Simulation summary

We ran GW (G0W0 from LDA) on MgCl2 in P42/mnm (-1% biaxial strain in the (001) plane) and found that its calculated minimum direct band gap is 7.138 eV. In the lab, unstrained MgCl2 (R-3m) shows a band gap of 9.2 eV.
When wurtzite GaP in P63mc (+1% biaxial strain in the (10-10) plane) is calculated with GFN1-xTB (tight binding) (remark: without LO-TO splitting), the ω_max(Γ) is 304 1/cm. Experimentally, unstrained GaP (zincblende, F-43m) has a highest zone-centre phonon of 365 cm⁻¹ (quoted experimental phonon frequency).
When NbY3O7 in Cmmm (at 5 GPa) is calculated with GLLB-SC, the mh* (harmonic average over directions) is 1.952 m_e.
We ran SevenNet-l3i5 (machine-learned potential) on SrCaRu2O6 in I-42m (+3% biaxial strain in the (001) plane) and found that its strain energy is 13.63 meV per atom and its mean in-plane stress (negative in compression) is 5.706 GPa.
We ran GFN1-xTB (tight binding) on α-Si3N4 (-1.5% biaxial strain in the (0001) plane) and found that its mh* (harmonic average over directions) is 2.452 m_e.
We ran GW (G0W0 from LDA) on zinc-blende GaAs in F-43m and found that its calculated minimum direct band gap is 0.939 eV. As measured, it has a band gap of 1.43 eV (bulk).
When wurtzite InSb in P63mc (+1.6% biaxial strain in the (0001) plane) is calculated with MACE-MPA-0+D3(BJ) (machine-learned potential), the minimum optical phonon frequency ω_min at the Γ point (imaginary modes negative) is 34.31 1/cm.
When ZrHf2Se6 in P-3m1 (+1.6% biaxial strain in the (0001) plane, other dimensions held) is calculated with SevenNet-0+D3(BJ) (machine-learned potential) (remark: without LO-TO splitting), the ω_max(Γ) is 238 1/cm.
We ran DFT (PBEsol) on Al2Ru in I4/mmm (at 8 GPa) (remark: without LO-TO splitting) and found that its ω_max(Γ) is 479 1/cm.
When NiPtFe6 in P4/mmm (+1% biaxial strain in the (001) plane) is calculated with optB88-vdW, the density of states within about 0.2 eV of the Fermi energy is 0.980 states/eV per atom, the spin polarization ratio near the Fermi energy is -62.43 % and the highest spin moment of any atom is 2.673 μ_B.
When CuAu-ordered Ga2SbAs in P-4m2 (-0.8% biaxial strain in the (100) plane) is calculated with PET-OMat-S (machine-learned potential) (remark: without LO-TO splitting), the ω_max(Γ) is 235 1/cm.
We ran RPBE on vacancy-ordered double perovskite PbCs2Cl6 (+1.5% uniaxial strain along [111]) and found that its electron band mass is 0.70 m_e.
When Ag4FCl3 in P4/mmm (+1% biaxial strain in the (110) plane) is calculated with HSE06@PBE, the calculated bandgap is 2.01 eV.
When IrGa3 in P42/mnm is calculated with DFT (PBEsol), the heat of formation is -0.36 eV per atom. Experimentally, IrGa3 (P42/mnm) has a formation enthalpy of -165 kJ/mol (298 K, direct synthesis calorimetry).
When PbZrBa2O6 in P4/mmm (-1% uniaxial strain along [001]) is calculated with DFT (PBEsol) (remark: doubtful), the mh* (harmonic average over directions) is 0.599 m_e.
We ran DFT (PBEsol) on WLaAs3 in R-3c and found that its heat of formation is -0.36 eV per atom.